Calculated properties

formula  symmetry  case  measured  functional  remark  result
TaTi3Si3Ge  Pm  -  -  MS2  -  average DOS within approximately ±0.2 eV of the Fermi level 0.550 states/eV per atom
TiMoCN  R3m  -  -  PW91  -  average DOS within approximately ±0.2 eV of the Fermi level 0.401 states/eV per atom; mean carrier speed at the Fermi energy 5.116 10⁵ m/s
TiNbSi4  I4/mmm  -  -  PBEsol  -  average DOS within approximately ±0.2 eV of the Fermi level 0.642 states/eV per atom
PtCu2NiSi4  Pm  on the lattice of PtPd2NiSi4  -  r2SCAN  -  average DOS within approximately ±0.2 eV of the Fermi level 0.304 states/eV per atom
RuB4  Pnnm  under an applied pressure of 2 GPa  -  r2SCAN  -  average DOS within approximately ±0.2 eV of the Fermi level 0.220 states/eV per atom
AgAl  Cmmm  -  -  RPBE  -  average DOS within approximately ±0.2 eV of the Fermi level 0.265 states/eV per atom; mean carrier speed at the Fermi energy 10.49 10⁵ m/s
Re2Zn  I4/mmm  on the lattice of Re2Al  -  SCAN  -  average DOS within approximately ±0.2 eV of the Fermi level 0.467 states/eV per atom; mean carrier speed at the Fermi energy 4.885 10⁵ m/s
ZrS2  Fm-3m  -  -  PBEsol  doubtful  average DOS within approximately ±0.2 eV of the Fermi level 0.197 states/eV per atom
Ni  Fm-3m  -  ordered moment = 0.6 μB (for Ni, reduced to saturation at 0 K)  RPBE  -  average DOS within approximately ±0.2 eV of the Fermi level 1.748 states/eV per atom; mean carrier speed at the Fermi energy 2.766 10⁵ m/s; spin polarisation near the Fermi level -79.96 %; maximum local spin moment 0.662 Bohr magnetons
IrRhNiAl3  P4mm  -  -  LDA  -  average DOS within approximately ±0.2 eV of the Fermi level 0.408 states/eV per atom
WSiC2  P6_3mc  -3% strain applied along the [0001] axis  -  LAK  -  average DOS within approximately ±0.2 eV of the Fermi level 0.426 states/eV per atom
Co3NiGeSi3  R3  +2% (0001) biaxial strain  -  PBEsol  -  average DOS within approximately ±0.2 eV of the Fermi level 0.394 states/eV per atom; average in-plane normal stress (+ tensile, − compressive) 7.263 GPa
Ba2RuTaO6  P4/mmm  +1% biaxial strain in the (001) plane  -  SCAN  -  average DOS within approximately ±0.2 eV of the Fermi level 0.464 states/eV per atom; maximum local spin moment 0.000 Bohr magnetons
Pt2Ge  P6_3/mmc  under an applied pressure of 5 GPa  -  PBE  -  average DOS within approximately ±0.2 eV of the Fermi level 0.638 states/eV per atom
Ti3NbC4  P-43m  -1% uniaxial strain along [110]  -  LDA  -  average DOS within approximately ±0.2 eV of the Fermi level 0.408 states/eV per atom; strain energy per atom 0.596 meV per atom; applied uniaxial stress (σ > 0 for tension) -1.535 GPa
ZrIr  Pm-3m  -  -  LAK  doubtful  average DOS within approximately ±0.2 eV of the Fermi level 1.006 states/eV per atom; mean carrier speed at the Fermi energy 5.139 10⁵ m/s
Li2PtC2  P-3m1  +0.5% strain applied along the [11-20] axis  -  RPBE  -  average DOS within approximately ±0.2 eV of the Fermi level 0.017 states/eV per atom
Ag5PdSn2  Pm  -  -  PBEsol  -  average DOS within approximately ±0.2 eV of the Fermi level 0.304 states/eV per atom
Pt2In  P6_3/mmc  under an applied pressure of 20 GPa  -  LDA  -  average DOS within approximately ±0.2 eV of the Fermi level 0.286 states/eV per atom
ordered Mg0.5Cd0.5ScV  Cmmm  +0.8% (001) biaxial strain  -  WC  -  average DOS within approximately ±0.2 eV of the Fermi level 0.659 states/eV per atom
Sn3STe2  I4/mmm  on the lattice of Ge3STe2  -  r2SCAN  -  average DOS within approximately ±0.2 eV of the Fermi level 0.161 states/eV per atom
K2PbHfO4  P-3m1  -  -  PBE  -  average DOS within approximately ±0.2 eV of the Fermi level 0.725 states/eV per atom
NbSnSe2Te2  P2/m  -  -  PBE  -  average DOS within approximately ±0.2 eV of the Fermi level 0.471 states/eV per atom
LaRhSn3  I4mm  -  -  PBEsol  -  average DOS within approximately ±0.2 eV of the Fermi level 0.367 states/eV per atom